{"formula": "Zn2Te3O8", "sg": "C2/c", "case": "+2% biaxial strain in the (001) plane", "lab value": "unstrained Zn2Te3O8 (C2/c): volume = 14.82 Å³/atom (diffraction)", "xc": "PET-OMat-S (machine-learned potential)", "cell volume per atom [Å³ per atom]": 16.1}